Simulation summary

* TiS in P-6m2: TM volume 14.6 Å³/atom; vs experimental value: TiS (R-3m): volume = 14.86 Å³/atom (diffraction)
* trigonal Ge1 Ir2 Nb1 Si1 Ti1 in P3m1, 1/1 SL: r²SCAN+SOC volume 14.9 Å³/atom